Computed values

According to r2SCAN+D3(BJ)-ATM+SOC, a neutral Pt antisite on the Y site (Pt_Y) in YPtAg2 [No. 139] (calculated in a cell of 36 atoms) has an electronic density of states near the Fermi level (within about 0.4 eV) of 0.372 states/eV per atom.
At the HSE06 level, Y2HfP3 [No. 164] shows an electronic density of states near the Fermi level (within about 0.4 eV) of 0.197 states/eV per atom.
At the HISS level, Ga2SeS [No. 10] shows a theoretical lowest direct band-gap energy E_dir of 2.465 eV and an orientationally averaged effective hole mass (harmonic average) of 0.392 m0.
According to r2SCAN, a (0001) slab of Mg4In3 [No. 176] (13.2 Å slab) (remark: doubtful) has an electronic density of states near the Fermi level (within about 0.2 eV) of 0.308 states/eV per atom.
At the LDA level, Ta substituting for Nb (site 1 of 3) in Nb3WSi2C6 [P3m1] (1 in 9) shows an electronic density of states near the Fermi level (within about 0.4 eV) of 0.452 states/eV per atom.
According to r2SCAN, full-Heusler Co2FeAl has an electronic density of states near the Fermi level (within about 0.4 eV) of 0.378 states/eV per atom, a spin polarization near the Fermi level of -2.96 % and a maximum local spin moment of 2.947 μB. Measurements on CoFe0.5Al0.5 (Pm-3m) find an ordered moment of 2.68 μB (film, 10 nm, for Fe, 300 K, XMCD sum rules).
At the LDA level, a two-dimensional crystal of Ga2TeSe [No. 62] (1 monolayer) shows an electron effective mass m* of 0.16 m0.
At the r2SCAN+D3(BJ) level, a two-dimensional crystal of SbP [No. 160] (2-layer stack) (remark: doubtful) shows a work function φ of 3.6 eV.
At the HISS level, a neutral Se monovacancy (V_Se) in TaMoS3Se [No. 164] (calculated in a cell of 36 atoms) shows an electronic density of states near the Fermi level (within about 0.4 eV) of 0.201 states/eV per atom.
According to r2SCAN, Hf on the Zr site (Hf_Zr) (site 1 of 2) in Zr3W3C5 [No. 8] (16.7% Hf doping) has a lattice constant a of 5.522 Å, a b-axis length of 9.527 Å, a unit-cell edge length c of 5.548 Å, a mean distance between the dopant and its 5 nearest neighbours of 2.256 Å and a relative change in volume per atom of -0.479 %.
At the rMGGAC level, CsFeCl4 [No. 62] shows a maximum local spin moment of 4.018 μB.
According to r2SCAN, a neutral Hg antisite on the S site (Hg_S) (site 1 of 5) in CdHg3ZnS5 [No. 8] (calculated in a cell of 30 atoms) has an average outward relaxation of the first-neighbor shell around the defect of 0.270 Å and a largest displacement of a host atom of 0.482 Å.
At the r2SCAN level, Cl on the Se site (Cl_Se) (site 1 of 2) in Pb7S2Se3Te2 [No. 2] (on 1 of 6 sublattice sites) shows a substitution energy of -0.2 eV.
At the HSE06 level, Ir3Si [I4/mcm] shows an electronic density of states near the Fermi level (within about 0.2 eV) of 0.407 states/eV per atom.
According to r2SCAN+rVV10, the (100) surface of Pd2GeSi [P21] (4.9 Å film) has a theoretical energy gap of 0.0 eV.
At the r2SCAN+rVV10 level, a neutral Zn monovacancy (V_Zn) in Sc3Co2Zn3 [No. 189] (calculated in a cell of 24 atoms) shows an electronic density of states near the Fermi level (within about 0.4 eV) of 0.710 states/eV per atom.
According to PBEsol, Pt on the Cu site (Pt_Cu) in Pd3CuGa2 [No. 123] (on 1 of 4 sublattice sites) has an electronic density of states near the Fermi level (within about 0.4 eV) of 0.351 states/eV per atom.
According to r2SCAN+D3(BJ), a (0 1 0) slab of blossite (Cu2V2O7) (15.2 Å slab) (remark: not the ground state) has a valence band maximum below the vacuum level of 6.9 eV.
According to r2SCAN, a (1 0 0) slab of Rh2Pd13 [No. 2] (9.0 Å slab) (remark: doubtful) has a maximum local spin moment of 1.480 μB.
At the HSE06+D3 level, ZrTeS4 [No. 10] shows a volume of 24 Å3/atom.
At the r2SCAN+D4 level, a (11-20) slab of Sr2CN2F2 [No. 164] (4.0 Å slab) shows a surface energy per unit area of 0.6 J/m2.
At the LDA level, a two-dimensional crystal of HfP2O6F2 [No. 164] (2-layer stack) shows a valence band maximum below the vacuum level of 8.2 eV.
According to PBEsol, a (0 1 0) slab of MnSbS2Cl [No. 62] (7.5 Å slab) (remark: not the ground state) has a valence band maximum below the vacuum level of 5.0 eV.
At the HSE06 level, a neutral Ga monovacancy (V_Ga) (site 1 of 2) in In3Ga2As2Sb3 [No. 44] (calculated in a cell of 30 atoms) shows a theoretical energy gap between occupied and unoccupied states of 0.000 eV.
According to PET-MAD-S 1.6 (machine-learned potential), a neutral Se monovacancy (V_Se) (next to 2 Hf and 1 Zr) in HfZr2TaSe8 [No. 10] (24-site supercell, all Δμ = 0 relative to the elemental phases) (remark: doubtful: it includes the strain energy of another functional's geometry) has an energy of formation of 3.7 eV.
According to r2SCAN, a neutral Pd monovacancy (V_Pd) (site 6 of 7) in Pd11In5 [No. 10] (calculated in a cell of 32 atoms) has an electronic density of states near the Fermi level (within about 0.4 eV) of 0.318 states/eV per atom.
At the r2SCAN level, TiVCrMn [F-43m] shows an electronic density of states near the Fermi level (within about 0.4 eV) of 1.194 states/eV per atom.
At the HISS level, O on the N site (O_N) (next to 2 Hf and 4 Zr) in Hf2Zr2N3 [No. 2] (on 1 of 12 sublattice sites) shows an electronic density of states near the Fermi level (within about 0.4 eV) of 0.307 states/eV per atom.
According to GLLB-SC, MgGa2Se2Te2 [No. 1] has an electron effective mass m* of 0.21 m0.
At the r2SCAN+rVV10 level, a two-dimensional crystal of PtTeCl2 [No. 2] (2-layer stack) shows a theoretical energy gap of 1.5 eV.
According to GAM, Ca substituting for V (5-fold site) in V2O5 [P-1] (1 in 8) (remark: doubtful: it includes the strain energy of another functional's geometry) has a substitution energy of 4.5 eV.
At the PBEsol level, Zn on the Cd site (Zn_Cd) in CdHgS2 [No. 122] (on 1 of 8 sublattice sites) shows a substitution energy of -0.3 eV.